{"formula": "zincblende CdTe", "case": "uniaxially strained by -0.5% along [111]", "measured": "unstrained CdTe (β, F-43m): band gap = 1.44 eV (300 K)", "xc": "DD-RSH-CAM", "computed band-gap energy [eV]": 1.5}
{"formula": "NbGeAs", "sg": "P4/nmm", "xc": "HSE06", "computed band-gap energy [eV]": 0.0}
{"formula": "ordered W0.25Mo0.75", "sg": "C2/m", "xc": "PBEsol", "computed band-gap energy [eV]": 0.0}
{"formula": "BaCN2", "sg": "C2/m", "xc": "GW (G0W0@PBEsol)", "computed band-gap energy [eV]": 4.4}
{"formula": "Ti2PtLiIn2", "sg": "P-6m2", "case": "with the lattice vectors of Ti2PtPdIn2", "xc": "HSE06", "computed band-gap energy [eV]": 0.0}
{"formula": "PtAlSi", "sg": "F-43m", "xc": "TPSS", "computed band-gap energy [eV]": 0.0}
{"formula": "Cs2Cd2SPo2", "sg": "C2/m", "case": "uniaxially strained by +1% along [001]", "xc": "r2SCAN+SOC", "computed band-gap energy [eV]": 0.9}
{"formula": "Ru2CuAl", "sg": "Pmmm", "xc": "HSE06", "computed band-gap energy [eV]": 0.0}
{"formula": "Ir4Tl4AlB", "sg": "C2/m", "xc": "r2SCAN+D3(BJ)", "computed band-gap energy [eV]": 0.0}
{"formula": "Pb5SnS5Te", "sg": "P3m1", "xc": "HSE06", "computed band-gap energy [eV]": 0.4}
{"formula": "BaSrAl4O8", "sg": "P1", "xc": "AM05", "computed band-gap energy [eV]": 4.2}
{"formula": "BiGaO2S", "sg": "P4mm", "xc": "LDA", "computed band-gap energy [eV]": 1.2}
{"formula": "GaS", "sg": "R-3m", "measured": "GaS (3-layer polytype, R-3m): band gap = 2.55 eV (film, room-temperature photoluminescence)", "xc": "DD-RSH-CAM", "computed band-gap energy [eV]": 2.7}
{"formula": "Cs2SrCdCl6", "sg": "Fm-3m", "case": "biaxially strained by +1.6% in the (110) plane", "xc": "PBEsol", "computed band-gap energy [eV]": 4.1}
{"formula": "Li3PSe4", "sg": "Pmn21", "xc": "PBEsol", "computed band-gap energy [eV]": 1.8}
{"formula": "Ag2Zn2AlGaTe6", "sg": "P1", "xc": "r2SCAN50", "computed band-gap energy [eV]": 3.6}
{"formula": "Ag2CaPbCl6", "sg": "R3", "xc": "DD-r2SCANH", "computed band-gap energy [eV]": 5.7}
{"formula": "ordered Ga2Se2.5S0.5", "sg": "Cm", "xc": "HSE06", "computed band-gap energy [eV]": 1.6}
{"formula": "h-BN", "case": "uniaxially strained by +1.5% along [1-100]", "measured": "unstrained BN (hexagonal, P63/mmc): band gap = 5.9 eV", "xc": "GFN1-xTB (tight binding)", "computed band-gap energy [eV]": 4.0}
{"formula": "KMg2GaO4", "sg": "I-42m", "xc": "r2SCAN", "computed band-gap energy [eV]": 3.5}
{"formula": "L12 Ni3Sn", "sg": "Pm-3m", "measured": "Ni3Sn (P63/mmc): band gap = 0 eV (metallic, no gap)", "xc": "HSE06", "computed band-gap energy [eV]": 0.0}
{"formula": "Sc2Se2Te", "sg": "Immm", "case": "+1% biaxial strain in the (100) plane", "xc": "r2SCAN+rVV10", "computed band-gap energy [eV]": 1.0}
{"formula": "MoNAs", "sg": "Cmc21", "xc": "HSE06", "computed band-gap energy [eV]": 0.0}
{"formula": "NaIF", "sg": "I4/mmm", "xc": "DD-RSH-CAM", "computed band-gap energy [eV]": 2.7}